{"formula": "aluminum antimonate", "sg": "Cmmm", "xc": "fully quasi-harmonic phonons in HSE06 (with r²SCAN's k-mesh correction)", "average linear thermal expansion coefficient at 300 K (HSE06, full QHA) [10⁻⁶/K]": 4.6}
{"formula": "scandium sesquisulfide(010) slab", "sg": "Fddd", "xc": "DFT (r2SCAN)", "ionization energy [eV]": 5.83}
{"formula": "CaRh2O4", "sg": "Pnma", "case": "temperature: 300", "xc": "Boltzmann equation in PET-MAD, on a structure that the potential relaxed and DFT didn't", "wave-like tunneling fraction of κL at 300 K from the Boltzmann transport equation with a machine learning potential [%]": 4.02, "four-phonon scattering rate normalized to the total rate for heat-carrying phonons at 300 K (BTE with MLP force constants) [%]": 18.4, "Λ at κ_cum/κL = 0.5 (MLP-based phonon BTE, 300 K) [nm]": 40.2, "MLIP lattice thermal conductivity in the a direction at 300 K from the phonon BTE [W/m·K]": 5.24, "κL along b at 300 K (BTE, MLIP) [W/m·K]": 23.05, "MLIP-based BTE lattice thermal conductivity along c at 300 K [W/m·K]": 8.81}
{"formula": "Cs2HgSiSe4", "sg": "Fddd", "xc": "hybrid DFT (HSE06)", "theoretical Eg [eV]": 2.65}
{"formula": "thallium mercury sulfide Tl2HgS2", "sg": "C2/m", "xc": "DFT (r2SCAN)", "volume [Å³ per atom]": 30.2}
{"formula": "magnesium silver antimonide", "sg": "P-43m", "xc": "DFT (r2SCAN)", "volume [Å³ per atom]": 22.4, "measured": "MgAgSb (I-4c2): volume 22.27 Å³/atom (diffraction)"}
{"formula": "Cd2Sn5O9Te2", "sg": "P1", "case": "gap: HSE06, wavelength: 193, period: 100, width: 30, height: 150", "xc": "Meep, on r²SCAN+rVV10 with the gap of HSE06", "WGP extinction ratio at 193 nm [dB]": 24.5, "pass-axis transmittance of the wire grid at 193 nm [%]": 29}
{"formula": "Si6As8Se3", "sg": "P31m", "case": "start: r²SCAN", "xc": "G₀W₀@r²SCAN", "smallest direct quasiparticle gap from G0W0 on top of r2SCAN [eV]": 1.56, "difference between the direct and fundamental band gaps (G0W0 from r2SCAN) [eV]": 0.16}
{"formula": "cesium scandium sulfide Cs4Sc2S5", "sg": "P-1", "case": "temperature: 300", "xc": "Boltzmann equation in the hybrid HSE06", "remark": "relaxed again to an a axis 8% longer than its try's", "mean relative phonon linewidth at 300 K (HSE06) [%]": 10.3}
{"formula": "yttrium niobium nitride YNbN2", "sg": "R-3m", "xc": "DFT (r2SCAN)", "magnetic moment per atom [Bohr magnetons per atom]": 0.00}
{"formula": "zirconium ruthenium silicide Zr6RuSi2", "sg": "P-62m", "case": "(10-10) facet", "xc": "DFT (r2SCAN)", "surface energy σ [J m⁻²]": 1.85}
{"formula": "barium indium niobium oxide BaInNb2O6", "sg": "Fm-3m", "xc": "r²SCAN, from the Fermi surface", "average unscreened plasma frequency [eV]": 3.79}
{"formula": "MgZr2N3", "sg": "Immm", "xc": "DFT (r2SCAN)", "minimum plasma frequency over polarization directions [eV]": 4.22, "intermediate-to-maximum principal plasma frequency ratio": 0.88, "flat-surface absorptance averaged over the solar spectrum [%]": 49, "visible light transmittance of a film 200 nm thick [%]": 3, "localized surface plasmon resonance quality factor −ε1/ε2 at 555 nm": 0.00, "reflectivity at 555 nm [%]": 15}
{"formula": "Nb6C5H(10-1) slab", "sg": "C2/m", "xc": "DFT (r2SCAN)", "vacuum work function [eV]": 3.57}
{"formula": "Cs-Ag-Au compound Cs3AgAu3", "sg": "Cmcm", "xc": "r²SCAN, from the optical spectrum", "ωp,intra [eV]": 2.85}
{"formula": "silver lead tin phosphide Ag3Pb2Sn3P6", "sg": "I-43m", "xc": "DFT (r2SCAN)", "modulus of rigidity (G) [GPa]": 28, "tensile modulus [GPa]": 71}
{"formula": "Ag3Au3Sn10P12", "sg": "R3m", "xc": "hybrid DFT (HSE06)", "theoretical lowest direct bandgap [eV]": 0.94}
{"formula": "ordered Hg0.5Zn0.5Te", "sg": "R3m", "case": "temperature: 600, bands: hse06, carriers: holes, doping: 19", "xc": "strained cells' levels (r²SCAN, without spin-orbit coupling)", "deformation potential E_def of the valence band [eV]": 2.9}
{"formula": "Nb5SiSb2", "sg": "Pnma", "case": "(011) surface", "xc": "r²SCAN+rVV10", "remark": "perhaps lowered by a distortion", "surface energy σ [J m⁻²]": 1.56}
{"formula": "sulvanite-type copper vanadium telluride", "xc": "HSE06 with spin-orbit coupling", "theoretical Eg [eV]": 1.05}
{"formula": "strontium cadmium oxide SrCdO2", "sg": "R-3m", "xc": "HSE06 with spin-orbit coupling where it matters, over all directions", "average electron effective mass [m₀]": 0.57}
{"formula": "Hf4CN2", "sg": "C2/m", "xc": "DFT (r2SCAN)", "incompressibility [GPa]": 220}
{"formula": "Ni2FeS3", "sg": "Pnma", "xc": "DFT (r2SCAN)", "crystallographic density Dx [g/cc]": 5.20, "energy relative to competing phases [meV/atom]": 33, "cohesive energy per atom [eV atom⁻¹]": 4.28, "N(EF) [per eV per atom]": 0.10}
{"formula": "Nd10Bi5O11", "sg": "I4/m", "xc": "r²SCAN+rVV10", "spin polarization of the current (negative for minority spin) [%]": 42, "√⟨v_F²⟩ [10⁵ m/s]": 3.52, "lowest intraband plasma frequency over all polarization directions [eV]": 0.15, "resistivity–mean free path product [10⁻¹⁶ Ω m²]": 63.5, "ρλ along the best axis [10⁻¹⁶ Ω m²]": 42.5, "maximum plasma frequency over all directions [eV]": 2.13}